| compound | symmetry | system | functional | compression modulus [GPa] | experimental value |
|---|---|---|---|---|---|
| rutile-type RuO2 | - | - | GFN1-xTB (tight binding) | 172 | bulk modulus 270 GPa (single crystal, high-pressure single-crystal X-ray diffraction) |
| GaAlPSb | Pmm2 | cell parameters taken from GaAlAsSb | DFT (PBE) | 43 | - |